{"compound": "LuVO4", "space_group": "P2/c", "experiment": "LuVO4 (I41/amd): volume = 12.80 Å³/atom (298 K, diffraction)", "method": "WC", "average volume per atom [Å³ per atom]": 10.9}
{"compound": "SrPb3S4", "space_group": "#166", "method": "LDA", "computed smallest direct gap [eV]": 0.775}
{"compound": "WRu2In", "space_group": "#123", "method": "WC", "computed E_g [eV]": 0.00}
{"compound": "MgSnSSe", "space_group": "C2/m", "method": "HSE06", "crystallographic density D_x [g/cm³]": 4.632, "⟨d_NN⟩ [Å]": 2.631, "unit cell dimension a [Å]": 13.97, "lattice parameter b [Å]": 3.925, "c lattice constant [Å]": 6.688, "∠(a, c) of the conventional cell [degrees]": 96.48}
{"compound": "Hf2NbTe2", "space_group": "#139", "method": "rVV10", "electronic DOS in a window of about ±0.2 eV centered on the Fermi energy [states/eV per atom]": 0.491}
{"compound": "AgPd", "space_group": "#141", "method": "LAK", "remark": "doubtful", "mean Fermi speed [10⁵ m/s]": 6.187}
{"compound": "Cs2PbClBr5", "space_group": "#107", "method": "PET-OMAD-S+D3(BJ) (machine-learned potential)", "formation energy per atom [eV atom⁻¹]": -1.42}
{"compound": "ordered LaAl1.5Ga0.5", "space_group": "#25", "method": "HISS", "average volume per atom [Å³ per atom]": 25.1}
{"compound": "IrPtSi2", "space_group": "#31", "method": "vdW-DF-cx", "remark": "doubtful: it includes the strain energy of another functional's geometry", "formation energy per atom [eV atom⁻¹]": -0.71}
{"compound": "Mg3Mn3Se4Te2", "space_group": "#156", "method": "HSE06", "remark": "not the ground state", "computed E_g [eV]": 1.44}
{"compound": "CaOs2Al3", "space_group": "#123", "method": "HSE06", "computed E_g [eV]": 0.00}
{"compound": "LiNbO3-type MgTiO3", "space_group": "R3c", "experiment": "MgTiO3 (trigonal, R-3): formation enthalpy = -1572.6 kJ/mol (298 K)", "method": "SCAN", "formation energy per atom [eV atom⁻¹]": -3.32}
{"compound": "Ru3PtNi2", "space_group": "P3m1", "method": "vdW-DF", "electronic DOS in a window of about ±0.2 eV centered on the Fermi energy [states/eV per atom]": 1.420, "spin polarization ratio near the Fermi energy [%]": -43.57, "max. atomic spin moment m_s [μB]": 0.655}
{"compound": "TaNi5", "space_group": "Cmmm", "method": "HSE12s", "electronic DOS in a window of about ±0.2 eV centered on the Fermi energy [states/eV per atom]": 0.421}
{"compound": "Al4P2AsSb", "space_group": "R3m", "system": "at 8 GPa", "method": "HSE06", "computed smallest direct gap [eV]": 1.552}
{"compound": "Sr2AuCu", "space_group": "#38", "method": "r2SCAN", "electrical resistivity at 300 K [uOhm cm]": 16.4}
{"compound": "BeCd3Te4", "space_group": "#121", "method": "PBEsol", "remark": "without LO-TO splitting", "highest-frequency Γ mode without LO–TO splitting [cm⁻¹]": 428}
{"compound": "HfSnS4", "space_group": "P-3m1", "method": "vdW-DF-cx", "computed smallest direct gap [eV]": 1.498}
{"compound": "dilithium oxide (Li2O)", "space_group": "#136", "system": "uniaxial [100] strain of +0.75%", "experiment": "unstrained Li2O (Fm-3m): band gap = 8.0 eV (single crystal)", "method": "vdW-DF-C09", "computed E_g [eV]": 3.34}
{"compound": "ordered Ca2NCl0.5I0.5", "space_group": "#166", "method": "r²SCAN+D4", "electron effective mass m* [m_e]": 0.57}
{"compound": "GaAl2N3", "space_group": "P-3m1", "system": "+2% uniaxial strain along [11-20]", "method": "LDA", "E_strain [meV per atom]": 5.130, "applied uniaxial stress (σ > 0 for tension) [GPa]": 9.614}
{"compound": "AlZr2Ti", "space_group": "#123", "method": "PET-MAD-S 1.6 (machine-learned potential)", "VRH shear modulus G [GPa]": 30.73, "Hill Young's modulus E_H [GPa]": 83.03, "elastic stiffness constant C11 [GPa]": 140.1, "elastic stiffness constant C12 [GPa]": 48.81, "elastic stiffness constant C13 [GPa]": 87.08, "elastic stiffness constant C33 [GPa]": 110.5}
{"compound": "nickel trialuminide (NiAl3)", "space_group": "#12", "system": "uniaxial [100] strain of +2%", "method": "r2SCAN", "average volume per atom [Å³ per atom]": 13.9}
{"compound": "KLi2SbSeS3", "space_group": "#8", "method": "PBEsol", "static dielectric constant ε_0": 8.3}